PBE0 gives LiBiV$_4$O$_{12}$ (space group P$\bar{1}$, no. 2) a calculated energy gap of 3.41 eV. PBE predicts that HfZrO4 (space group I41/a) (remark: doubtful) has a hole effective mass m$_h$* harmonically averaged over directions of 1.583 mₑ. r²SCAN gives AgCu (space group P4/mmm, no. 123) (+3% axial strain along [001] at fixed cross-section) (remark: doubtful: the k-mesh, or the interpolation on it, may be too coarse) a strain energy E$_s$ of 5.645 meV/atom and a longitudinal stress in uniaxial tension (+) or compression (−) of 4.267 GPa. PBEsol gives W$_2$Mo$_5$CrN$_8$ (space group Pm, no. 6) (-1% axial strain in the [010] direction) an electronic density of states near the Fermi level (within about 0.4 eV) of 0.433 states/eV per atom, a strain energy E$_s$ of 1.706 meV/atom and a longitudinal stress in uniaxial tension (+) or compression (−) of -5.735 GPa. When unstrained CdAl2S4 (tetragonal, I-4) is measured, the band gap is 4.2 eV (approximate). HSE06@PBE gives CdAl$_2$S$_4$ (cadmium thioaluminate) (space group Fd$\bar{3}$m, no. 227) (lattice fixed to that of ZnAl$_2$S$_4$) a calculated energy gap of 3.53 eV. PET-OMat-S (machine-learned potential) gives Cu$_3$In$_5$ (space group Pm, no. 6) (-1.5% (001) biaxial strain) a mean atomic volume of 20.5 Å³/atom. PW91 gives Ga$_3$Ge (space group Pm$\bar{3}$m, no. 221) (remark: doubtful) an electronic density of states near the Fermi level (within about 0.2 eV) of 0.350 states/eV per atom and a ⟨v$_F$⟩ of 11.63 10⁵ m/s. PBE predicts that Ag$_2$CuSn (space group Pmm2, no. 25) has an electronic density of states near the Fermi level (within about 0.2 eV) of 0.276 states/eV per atom. In the lab, Si (Fd-3m) shows a volume of 20.02 Å³/atom (diffraction). Tersoff (force field) predicts that bct silicon (space group I4/mmm, no. 139) has a mean atomic volume of 21.3 Å³/atom. PBEsol gives Cu$_2$SiO$_3$ (space group Cmc2$_1$, no. 36) an effective mass of electrons of 0.72 mₑ. MACE-MPA-0 (machine-learned potential) predicts that Hf$_2$Si$_2$SeS (space group P4mm, no. 99) (+0.5% axial strain in the [001] direction) has a strain energy E$_s$ of 0.184 meV/atom and a longitudinal stress in uniaxial tension (+) or compression (−) of 0.647 GPa. r2SCAN+rVV10 predicts that Ga$_5$P$_2$As$_2$Sb (space group I$\bar{4}$m2, no. 119) (remark: doubtful: it includes the strain energy of another functional's geometry) has a formation energy per atom of -0.38 eV per atom. In experiments on unstrained ZrS2 (C6, P-3m1), the band gap is 1.68 eV (indirect). HSE06@PBE gives ZrS$_2$ (zirconium disulfide) (space group Pca2$_1$, no. 29) (-0.75% axial strain in the [100] direction) a calculated energy gap of 1.92 eV. PET-OMat-S (machine-learned potential) gives B3N2P (space group P3m1) (remark: without LO-TO splitting) a maximum zone-center phonon frequency (no LO-TO splitting) of 1175 cm-1. PET-OMat-S (machine-learned potential) gives ZrTaCo$_6$Al$_4$ (space group Pmm2, no. 25) a Hill-averaged shear modulus G$_H$ of 68.99 GPa and an E$_{VRH}$ of 181.3 GPa. PBE gives Au$_3$Cd (space group Pm$\bar{3}$m, no. 221) (P = 6 GPa) a cell length a of 4.148 Å, a density of 16.37 g/cm3, a ⟨d$_{NN}$⟩ of 2.933 Å, a smallest first-neighbour distance of cadmium of 2.933 Å, a largest Cd–ligand distance in the first coordination shell of 2.933 Å and a dilatation ΔV/V of -4.395 %. PBEsol predicts that Sn$_2$Ge$_3$Si$_7$ (space group Cm, no. 8) has a mean atomic volume of 22.6 Å³/atom. PET-MAD-S 1.6 (machine-learned potential) predicts that InGaP$_2$ (space group P3m1, no. 156) (-2% axial strain in the [1$\bar{1}$00] direction) has a strain energy E$_s$ of 2.955 meV/atom and a longitudinal stress in uniaxial tension (+) or compression (−) of -2.050 GPa. rev-vdW-DF2 predicts that GeBi2Sb2Te7 (space group P3m1) (+1.5% shear strain between [1-100] and [0001]) has a ⟨d$_{NN}$⟩ of 3.045 Å, a smallest first-neighbour distance of germanium of 2.990 Å and a largest Ge–ligand distance in the first coordination shell of 3.019 Å. PBEsol gives HfSi$_3$O$_8$ (space group P3m1, no. 156) an effective mass of electrons of 0.66 mₑ. When unstrained SiC (P63mc) is measured, the volume is 10.34 Å³/atom (diffraction). MEAM (force field) predicts that wurtzite silicon carbide (-1.2% (10$\bar{1}$0) biaxial strain) has a mean atomic volume of 10.2 Å³/atom. TPSS gives MoSi2C3 (space group P3m1) a mean atomic volume of 11.2 Å³/atom. PBE gives La$_2$YAl$_3$O$_9$ (space group P$\bar{3}$m1, no. 164) a cell length a of 5.347 Å, a unit-cell edge length c of 6.541 Å, a density of 6.066 g/cm3 and a ⟨d$_{NN}$⟩ of 2.040 Å. PBE+D3(BJ) predicts that ZrSSe (space group P3m1) has a K$_0$ of 38 GPa.